Formula  Symmetry  measured  Theory  Result
Li9Cr2F15  P-1  -  harmonic phonons (r²SCAN+U, with PBEsol+U's Born charges)  lowest optical phonon at Γ (negative if imaginary) by r2SCAN+U 90 cm⁻¹; highest phonon at Γ without the LO shift by r2SCAN+U 651 cm⁻¹; lowest phonon among the waves that double the cell (negative if imaginary) by r2SCAN+U 49 cm⁻¹; most imaginary phonon (negative, or 0 if there is none) by r2SCAN+U 0 cm⁻¹; top of the phonon spectrum by r2SCAN+U 663 cm⁻¹; mean phonon frequency by r2SCAN+U 329 cm⁻¹
Li3UO4  I4/mmm  -  harmonic phonons (r²SCAN+U, with PBE+U's Born charges)  lowest optical phonon at Γ (negative if imaginary) by r2SCAN+U 165 cm⁻¹; highest phonon at Γ without the LO shift by r2SCAN+U 602 cm⁻¹; lowest phonon among the waves that double the cell (negative if imaginary) by r2SCAN+U 62 cm⁻¹; most imaginary phonon (negative, or 0 if there is none) by r2SCAN+U 0 cm⁻¹; top of the phonon spectrum by r2SCAN+U 774 cm⁻¹; mean phonon frequency by r2SCAN+U 315 cm⁻¹
orthorhombic CaTiO3  -  -  r²SCAN+U, harmonic  lowest optical phonon at Γ (negative if imaginary) by r2SCAN+U 94 cm⁻¹; highest phonon at Γ without the LO shift by r2SCAN+U 811 cm⁻¹; lowest phonon among the waves that double the cell (negative if imaginary) by r2SCAN+U 87 cm⁻¹; most imaginary phonon (negative, or 0 if there is none) by r2SCAN+U 0 cm⁻¹; top of the phonon spectrum by r2SCAN+U 811 cm⁻¹; mean phonon frequency by r2SCAN+U 348 cm⁻¹
NiCoO2  R-3m  -  harmonic phonons (r²SCAN+U, with PBE+U's Born charges)  lowest optical phonon at Γ (negative if imaginary) by r2SCAN+U 198 cm⁻¹; highest phonon at Γ without the LO shift by r2SCAN+U 541 cm⁻¹; lowest phonon among the waves that double the cell (negative if imaginary) by r2SCAN+U 123 cm⁻¹; most imaginary phonon (negative, or 0 if there is none) by r2SCAN+U 0 cm⁻¹; top of the phonon spectrum by r2SCAN+U 568 cm⁻¹; mean phonon frequency by r2SCAN+U 311 cm⁻¹
Li3CoF5  P21  -  harmonic phonons (r²SCAN+U, with PBEsol+U's Born charges)  lowest optical phonon at Γ (negative if imaginary) by r2SCAN+U 61 cm⁻¹; highest phonon at Γ without the LO shift by r2SCAN+U 564 cm⁻¹; lowest phonon among the waves that double the cell (negative if imaginary) by r2SCAN+U 37 cm⁻¹; most imaginary phonon (negative, or 0 if there is none) by r2SCAN+U 0 cm⁻¹; top of the phonon spectrum by r2SCAN+U 621 cm⁻¹; mean phonon frequency by r2SCAN+U 301 cm⁻¹
O3-LiCoO2  -  highest zone-centre phonon 595 cm⁻¹ (rhombohedral layered, Raman spectroscopy)  r²SCAN+U, harmonic  lowest optical phonon at Γ (negative if imaginary) by r2SCAN+U 248 cm⁻¹; highest phonon at Γ without the LO shift by r2SCAN+U 616 cm⁻¹; lowest phonon among the waves that double the cell (negative if imaginary) by r2SCAN+U 88 cm⁻¹; most imaginary phonon (negative, or 0 if there is none) by r2SCAN+U 0 cm⁻¹; top of the phonon spectrum by r2SCAN+U 712 cm⁻¹; mean phonon frequency by r2SCAN+U 434 cm⁻¹
LiVO2  I4_1/amd  -  harmonic phonons (r²SCAN+U, with PBE+U's Born charges)  lowest optical phonon at Γ (negative if imaginary) by r2SCAN+U 141 cm⁻¹; highest phonon at Γ without the LO shift by r2SCAN+U 520 cm⁻¹; lowest phonon among the waves that double the cell (negative if imaginary) by r2SCAN+U 133 cm⁻¹; most imaginary phonon (negative, or 0 if there is none) by r2SCAN+U 0 cm⁻¹; top of the phonon spectrum by r2SCAN+U 766 cm⁻¹; mean phonon frequency by r2SCAN+U 389 cm⁻¹
FeO  C2/c  FeO (rock salt, Fm-3m): highest zone-centre phonon 320 cm⁻¹ (inelastic neutron scattering)  harmonic phonons (r²SCAN+U, with PBEsol+U's Born charges)  lowest optical phonon at Γ (negative if imaginary) by r2SCAN+U 138 cm⁻¹; highest phonon at Γ without the LO shift by r2SCAN+U 521 cm⁻¹; lowest phonon among the waves that double the cell (negative if imaginary) by r2SCAN+U 95 cm⁻¹; most imaginary phonon (negative, or 0 if there is none) by r2SCAN+U 0 cm⁻¹; top of the phonon spectrum by r2SCAN+U 576 cm⁻¹; mean phonon frequency by r2SCAN+U 286 cm⁻¹
Li4Co3Ti2O9  C2/m  -  harmonic phonons (r²SCAN+U, with PBEsol+U's Born charges)  lowest optical phonon at Γ (negative if imaginary) by r2SCAN+U 122 cm⁻¹; highest phonon at Γ without the LO shift by r2SCAN+U 690 cm⁻¹; lowest phonon among the waves that double the cell (negative if imaginary) by r2SCAN+U 80 cm⁻¹; most imaginary phonon (negative, or 0 if there is none) by r2SCAN+U 0 cm⁻¹; top of the phonon spectrum by r2SCAN+U 756 cm⁻¹; mean phonon frequency by r2SCAN+U 356 cm⁻¹
Co3MnO4  I4/mmm  -  r²SCAN+U, harmonic  lowest optical phonon at Γ (negative if imaginary) by r2SCAN+U 149 cm⁻¹; highest phonon at Γ without the LO shift by r2SCAN+U 456 cm⁻¹; lowest phonon among the waves that double the cell (negative if imaginary) by r2SCAN+U 113 cm⁻¹; most imaginary phonon (negative, or 0 if there is none) by r2SCAN+U 0 cm⁻¹; top of the phonon spectrum by r2SCAN+U 543 cm⁻¹; mean phonon frequency by r2SCAN+U 286 cm⁻¹
Li4WO5  P-1  -  r²SCAN+U, harmonic  lowest optical phonon at Γ (negative if imaginary) by r2SCAN+U 71 cm⁻¹; highest phonon at Γ without the LO shift by r2SCAN+U 841 cm⁻¹; lowest phonon among the waves that double the cell (negative if imaginary) by r2SCAN+U 44 cm⁻¹; most imaginary phonon (negative, or 0 if there is none) by r2SCAN+U 0 cm⁻¹; top of the phonon spectrum by r2SCAN+U 860 cm⁻¹; mean phonon frequency by r2SCAN+U 390 cm⁻¹
CoMnF4  P4/mmm  -  harmonic phonons (r²SCAN+U, with PBE+U's Born charges)  lowest optical phonon at Γ (negative if imaginary) by r2SCAN+U 18 cm⁻¹; highest phonon at Γ without the LO shift by r2SCAN+U 454 cm⁻¹; lowest phonon among the waves that double the cell (negative if imaginary) by r2SCAN+U -117 cm⁻¹; most imaginary phonon (negative, or 0 if there is none) by r2SCAN+U -117 cm⁻¹; top of the phonon spectrum by r2SCAN+U 462 cm⁻¹